1. Ba2LaCoO6 in Fm-3m, +1% biaxial strain in the (001) plane: r2SCAN meta-GGA mean atomic volume 14.9 A^3/atom
2. Lu6Al2O in Fm-3m, #225: MACE-MPA-0 (machine-learned potential) mean atomic volume 22.6 A^3/atom
3. magnesium indium oxide (MgIn2O4) in Cmce, #64: SevenNet-0+D3(BJ) (machine-learned potential) mean atomic volume 12.6 A^3/atom
4. YRh2AlGe in P4/nmm, #129: r2SCAN meta-GGA mean atomic volume 17.5 A^3/atom
5. Pb7Se3Te4 in R-3m, #166, ordered R-3m structure with 43% unlike-atom pairs: GFN1-xTB (tight binding) mean atomic volume 28.2 A^3/atom
6. Ni2CoAl4 in P4/mmm: r2SCAN+rVV10 mean atomic volume 13.0 A^3/atom
7. CdGe4Se5 in I4/mmm, #139: DFT-LDA mean atomic volume 21.8 A^3/atom
8. Mg3IrO6 in R-3, +2% biaxial strain in the (0001) plane: revTPSS mean atomic volume 11.1 A^3/atom
9. CaCu2O3 in Pmmn, #59: r2SCAN+D3(BJ)-ATM mean atomic volume 12.0 A^3/atom
10. Ba2SrBr6 in P-62m, #189: DFT (PBEsol) mean atomic volume 31.1 A^3/atom
11. Hf2Zr2Pt3Au in P1, #1: r2SCAN meta-GGA mean atomic volume 19.1 A^3/atom
12. Si in Ia-3, -1.5% uniaxial strain along [110]: GFN1-xTB (tight binding) mean atomic volume 20.0 A^3/atom [experimental value: unstrained Si (Ia-3): volume 18.26 Å³/atom (diffraction)]
13. SnWS2Se2 in Pm, #6, P = 4 GPa: rVV10 mean atomic volume 21.8 A^3/atom
14. cubic Ti3Sb, ε_biax = -1.6% in the (001) plane: PET-OMat-S (machine-learned potential) mean atomic volume 17.4 A^3/atom [experimental value: unstrained Ti3Sb (Pm-3n): volume 17.76 Å³/atom (diffraction)]
15. RaMnWO6 in P312, #149, P = 6 GPa: DFT (PBEsol) mean atomic volume 13.9 A^3/atom
16. Ni6PtPd in Cm: DFT (PBEsol) mean atomic volume 11.6 A^3/atom
17. CrAu3 in I4/mmm: HSE06 hybrid DFT mean atomic volume 17.1 A^3/atom
18. Y2CoNi3Si4 in P-4m2, #115, ε_biax = +1% in the (100) plane: DFT (PBEsol) mean atomic volume 14.5 A^3/atom
19. VCo4Ga3 in I4/mmm, #139: PET-OMat-S (machine-learned potential) mean atomic volume 12.0 A^3/atom
20. Hf4CN in I-4m2, #119: N12 mean atomic volume 15.5 A^3/atom
21. CuMoF6 in R-3, #148: DFT (PBEsol) mean atomic volume 13.0 A^3/atom
22. Mn2Ge4SeTe5 in C2/m: DFT (PBEsol) (remark: not the ground state) mean atomic volume 23.9 A^3/atom
23. Zr7AlN2 in Fm-3m, #225: BLYP mean atomic volume 19.2 A^3/atom
24. TiAlN2 in Pmma, #51: r2SCAN meta-GGA mean atomic volume 10.5 A^3/atom
25. UFeS3 in Cmcm, #63: DFT-LDA mean atomic volume 15.5 A^3/atom
26. YZn2Al in P6_3/mmc, #194: HSE06 hybrid DFT mean atomic volume 19.2 A^3/atom
27. CoAgSn6 in R-3, #148: HISS+SOC mean atomic volume 23.9 A^3/atom
28. BaNiPdP4 in I-4m2, #119, -1% uniaxial strain parallel to [100]: HSEsol mean atomic volume 18.0 A^3/atom
29. PbSiGe2 in Pmm2, #25, ε_biax = +1.5% in the (001) plane: PET-OMat-S (machine-learned potential) mean atomic volume 27.7 A^3/atom
30. MnTaMoIr in P-43m: PET-OMat-S (machine-learned potential) mean atomic volume 15.4 A^3/atom
31. Ti5Al11 in P4mm, #99: BEEF-vdW mean atomic volume 15.8 A^3/atom
32. L12 TiRh3: MACE-MPA-0 (machine-learned potential) mean atomic volume 14.4 A^3/atom [experimental value: volume 13.96 Å³/atom (diffraction)]